* tetragonal perovskite sodium tantalate: DFT (r2SCAN) magnetization M 0.0 Bohr magnetons per atom
* manganese dioxide (MnO2) [Pbcn]: r²SCAN+U volume 9 Å^3/atom [measured: MnO2 (P42/mnm): volume = 9.25 Å³/atom (diffraction)]
* I-Cu2WS4 [I-42m]: DFT (r2SCAN) crystallographic density D_x 4.69 g/cm^3, energy relative to competing phases 7 meV atom⁻¹, cohesive energy 4.48 eV atom⁻¹
* ReB [Cmcm]: DFT (r2SCAN) bulk modulus K 358 GPa